DFT results

* K2Ti4O9 [C2/m], at 8 GPa: r²SCAN calculated lowest direct band-gap energy E_dir 3.706 eV; vs lab value: K2Ti4O9 (C2/m) at ambient pressure: band gap 3.54 eV (optical absorption edge)